compound, symmetry, system, method, remark, calculated direct band gap [eV], experiment
AlBP2, #156, "[1-100] axis strained by +3%, remaining dimensions unchanged", HSE06, -, 1.775, -
B3 ZnO, -, under 5 GPa, GW (G₀W₀@PBEsol), -, 1.918, "ZnO (zinc blende, F-43m) at ambient pressure: band gap 3.27 eV"
zinc-blende BAs, -, "[111] axis strained by +3.6%, remaining dimensions unchanged", PBE+D3, -, 2.676, "unstrained BAs (zinc blende, F-43m): smallest direct gap 4.12 eV (300 K, spectroscopic ellipsometry)"
delafossite CuInO2, R-3m, -, PBEsol, doubtful, 0.691, -
2H-CuAlO2, P63/mmc, -, LDA, -, 2.542, -
InScAl2N4, #82, lattice parameters set to InGaAl2N4 values, PBE, -, 3.171, -
GaBP2, P-4m2, -, GW (G₀W₀@PBE), -, 1.440, -
zinc-blende InP, F-43m, at 1 GPa, B3LYP, -, 1.844, InP (F-43m) at ambient pressure: band gap 1.42 eV
cubic BaF2, Fm-3m, at 4 GPa, GW (G₀W₀@PBEsol), -, 10.16, BaF2 (Fm-3m) at ambient pressure: smallest direct gap 11.0 eV (far-UV reflectance)
α-CaF2, -, +1.5% isotropic strain within the (001) plane, PBEsol, -, 7.227, "unstrained CaF2 (fluorite, Fm-3m): smallest direct gap 11.7 eV (single crystal, Γ15-Γ1 interband transition, above exciton peak, reflection spectra)"
zinc-blende ZnS, -, +0.8% isotropic strain within the (001) plane, revPBE+D3(BJ), -, 2.257, "unstrained ZnS (zincblende, F-43m): band gap 3.66 eV (300 K, direct)"
BaScGeH, #187, -, r²SCAN0, doubtful, 1.533, -